DFT results

Within r²SCAN, orthorhombic Ag2HgSnSe2Te2 in Fmm2, #42 is found to have a cell parameter a of 8.758 angstrom, a b-axis lattice constant of 9.001 angstrom and a length of lattice vector c of 12.60 angstrom.
Au_Co (next to 4 Co and 4 Ir) in cubic IrCo2Ga in F-43m, #216 (substituted fraction x = 1/16) was studied in PBEsol, where its cell parameter a equals 5.844 angstrom, its average of the 8 shortest interatomic distances from the doping site equals 2.620 angstrom and its relative change in volume per atom equals 1.980 %.
Within PBEsol, monoclinic Cs5F4Cl in C2/m, #12 is found to have a cell parameter a of 14.33 angstrom, a b-axis lattice constant of 4.308 angstrom and a length of lattice vector c of 10.80 angstrom.
S_Cl in rhombohedral Tl2InTiCl6 in R-3, #148 (substituted fraction x = 1/18) was studied in r²SCAN, where its cell parameter a equals 7.838 angstrom, its length of lattice vector c equals 16.42 angstrom, its mean nearest-neighbor distance d_NN of the dopant site equals 2.180 angstrom and its relative change in volume per atom equals -0.310 %.
As_Te (site 1 of 2) in triclinic Pt4S3Se3Te2 in P1, #1 (substituted fraction x = 1/4) was studied in r2SCAN+D3(BJ), where its cell parameter a equals 3.723 angstrom, its b-axis lattice constant equals 6.467 angstrom, its length of lattice vector c equals 10.74 angstrom, its average of the 3 shortest interatomic distances from the doping site equals 2.507 angstrom and its relative change in volume per atom equals -3.574 %.
Within r2SCAN+rVV10, monoclinic HgPH3 in P21/m, #11 is found to have a cell parameter a of 5.212 angstrom, a b-axis lattice constant of 5.141 angstrom, a length of lattice vector c of 6.676 angstrom, a theoretical density of 4.491 g cm⁻³, an average nearest-neighbour interatomic distance of 1.713 angstrom and a conventional-cell β of 104.1 degrees.
Zn_Si in tetragonal HfNi2Si2 in I4/mmm, #139 (substituted fraction x = 1/10) was studied in r²SCAN, where its cell parameter a equals 3.731 angstrom, its length of lattice vector c equals 9.649 angstrom, its average of the 5 shortest interatomic distances from the doping site equals 2.331 angstrom and its relative change in volume per atom equals 0.669 %.
Within r²SCAN, tetragonal Ti2TaSb in P4/mmm, #123 is found to have a cell parameter a of 3.467 angstrom, a length of lattice vector c of 5.998 angstrom, a theoretical density of 9.179 g cm⁻³, an average nearest-neighbour interatomic distance of 2.867 angstrom and a shortest interatomic distance d_min of 2.861 angstrom.
Cu_Ni in orthorhombic Zr3Ni in Cmcm, #63 (substituted fraction x = 1/6) was studied in r²SCAN, where its cell parameter a equals 3.243 angstrom, its b-axis lattice constant equals 10.74 angstrom, its length of lattice vector c equals 9.189 angstrom, its average of the 6 shortest interatomic distances from the doping site equals 2.687 angstrom and its relative change in volume per atom equals 0.498 %.
monoclinic ThSe2Cl2 in C2/m, #12 was studied in r2SCAN+D3(BJ), where its cell parameter a equals 6.944 angstrom, its b-axis lattice constant equals 13.35 angstrom, its length of lattice vector c equals 6.831 angstrom, its theoretical density equals 5.171 g cm⁻³, its average nearest-neighbour interatomic distance equals 2.615 angstrom and its conventional-cell β equals 110.8 degrees.
Within PBEsol, Hf_Mg in bridgmanite (MgSiO3) (substituted fraction x = 1/8) is found to have a cell parameter a of 5.033 angstrom, a b-axis lattice constant of 6.982 angstrom, a length of lattice vector c of 4.862 angstrom, an average of the 8 shortest interatomic distances from the doping site of 2.218 angstrom and a relative change in volume per atom of 4.322 %.
monoclinic In3Te4 in C2/m, #12 was studied in r2SCAN+D3(BJ), where its cell parameter a equals 7.405 angstrom, its b-axis lattice constant equals 4.278 angstrom, its length of lattice vector c equals 13.96 angstrom, its theoretical density equals 6.524 g cm⁻³, its average nearest-neighbour interatomic distance equals 2.933 angstrom and its Te–neighbour distance averaged over the 3 closest atoms equals 2.946 angstrom.
Hf_Nb in tetragonal NbRuCu in I4mm, #107 (substituted fraction x = 1/9) was studied in r²SCAN, where its cell parameter a equals 3.254 angstrom, its length of lattice vector c equals 8.288 angstrom, its average of the 10 shortest interatomic distances from the doping site equals 2.723 angstrom and its relative change in volume per atom equals 0.635 %.
Within r²SCAN, Pd_Pt in hexagonal Mg2Sc3Pt3 in P63/mcm, #193 (substituted fraction x = 1/12) is found to have a cell parameter a of 7.999 angstrom, a length of lattice vector c of 5.472 angstrom, an average of the 9 shortest interatomic distances from the doping site of 2.836 angstrom and a relative change in volume per atom of 0.034 %.
rhombohedral La8Ir3PdAu4 in R-3m, #166 was studied in r²SCAN, where its cell parameter a equals 8.502 angstrom and its length of lattice vector c equals 21.57 angstrom.
Rh_Sn in NiAs-type SnCu in P63/mmc, #194 (substituted fraction x = 1/16) was studied in r²SCAN, where its cell parameter a equals 4.109 angstrom, its length of lattice vector c equals 5.008 angstrom, its average of the 6 shortest interatomic distances from the doping site equals 2.631 angstrom and its relative change in volume per atom equals -1.754 %.
A sheet of CoO8Cl2 was studied in r²SCAN, where its cell parameter a equals 4.801 angstrom and its thickness d from the bottommost to the topmost atom equals 6.294 angstrom.
Within r²SCAN, Sn_Te in chalcopyrite CuGaTe2 in I-42d, #122 (substituted fraction x = 1/16) is found to have a cell parameter a of 6.016 angstrom, a length of lattice vector c of 12.09 angstrom, an average of the 4 shortest interatomic distances from the doping site of 2.616 angstrom and a relative change in volume per atom of 0.031 %.
Within HSE06, monoclinic Zn2Ta4SO11 in Pm, #6 is found to have a cell parameter a of 4.815 angstrom, a b-axis lattice constant of 9.521 angstrom and a length of lattice vector c of 4.815 angstrom.
Within r²SCAN, As_Ti (site 2 of 2) in Ni3Ti-type TiPd3 (dopant: As, 8.33%) is found to have a cell parameter a of 5.516 angstrom, a length of lattice vector c of 8.983 angstrom, an average of the 12 shortest interatomic distances from the doping site of 2.788 angstrom and a relative change in volume per atom of 0.270 %.
hexagonal Ca2Mg2CuP3 in P63/mmc, #194 was studied in r²SCAN, where its cell parameter a equals 4.142 angstrom and its length of lattice vector c equals 21.79 angstrom.
Ti3Cu4Ge2 in P31m was studied in r²SCAN, where its cell parameter a equals 6.159 angstrom and its length of lattice vector c equals 3.832 angstrom.
Rb substituting for Sr in SrMgSe2 in R-3m (1 in 7) was studied in r²SCAN, where its cell parameter a equals 4.168 angstrom, its length of lattice vector c equals 20.50 angstrom, its average of the 6 shortest interatomic distances from the doping site equals 3.218 angstrom and its relative change in volume per atom equals 1.266 %.
Within r2SCAN+rVV10, 3R-MoTe2 is found to have a cell parameter a of 3.551 angstrom, a length of lattice vector c of 21.36 angstrom, a theoretical density of 7.500 g cm⁻³, an average nearest-neighbour interatomic distance of 2.724 angstrom and a Te–neighbour distance averaged over the 3 closest atoms of 2.724 angstrom. As measured, MoTe2 (hexagonal, P63/mmc) has a density of 7.7 g/cm³ (298 K).
rhombohedral Fe4CoAl2 in R-3m, #166 was studied in PBEsol, where its cell parameter a equals 3.961 angstrom, its length of lattice vector c equals 17.30 angstrom, its theoretical density equals 7.123 g cm⁻³, its average nearest-neighbour interatomic distance equals 2.391 angstrom and its shortest interatomic distance d_min equals 2.320 angstrom.
Within r²SCAN, Zn_Ga in rhombohedral Sc4Pd2AuGa in R-3m, #166 (substituted fraction x = 1/4) is found to have a cell parameter a of 4.703 angstrom, a length of lattice vector c of 23.20 angstrom, an average of the 14 shortest interatomic distances from the doping site of 3.041 angstrom and a relative change in volume per atom of -0.129 %.
Within r²SCAN, powellite (CaMoO4) is found to have a cell parameter a of 5.236 angstrom, a length of lattice vector c of 11.39 angstrom, a theoretical density of 4.253 g cm⁻³, an average nearest-neighbour interatomic distance of 1.891 angstrom and a Ca–neighbour distance averaged over the 8 closest atoms of 2.458 angstrom. In the lab, it shows a = 5.23, c = 11.44 Å and a density of 4.255 g/cm³ (single crystal, 298 K).
Within r²SCAN, monoclinic BaBiO3 in C2/m, #12 is found to have a cell parameter a of 10.65 angstrom, a b-axis lattice constant of 6.156 angstrom, a length of lattice vector c of 6.214 angstrom and a conventional-cell β of 125.3 degrees. Experiment gives it a = 6.182, b = 6.136, c = 8.663 Å (monoclinic distorted perovskite, ceramic, 300 K, X-ray powder diffraction, on the paper's own axes).
Ba_Ca in cubic CaSiO3 perovskite in Pm-3m, #221 (substituted fraction x = 1/8) was studied in r²SCAN, where its cell parameter a equals 3.601 angstrom, its average of the 12 shortest interatomic distances from the doping site equals 2.620 angstrom and its relative change in volume per atom equals 2.509 %.
orthorhombic MgSnO2 in Aem2, #39 was studied in r2SCAN+D3(BJ), where its cell parameter a equals 10.16 angstrom, its b-axis lattice constant equals 4.360 angstrom and its length of lattice vector c equals 4.880 angstrom.
Zr substituting for Hf in Ca2HfO4 in Pbam (1 in 4) was studied in r²SCAN, where its cell parameter a equals 5.711 angstrom, its b-axis lattice constant equals 9.849 angstrom, its length of lattice vector c equals 3.270 angstrom, its average of the 6 shortest interatomic distances from the doping site equals 2.123 angstrom and its relative change in volume per atom equals 0.247 %.
tetragonal CaZn4Ge3 in P4/mmm, #123 was studied in r²SCAN, where its cell parameter a equals 4.311 angstrom and its length of lattice vector c equals 8.013 angstrom.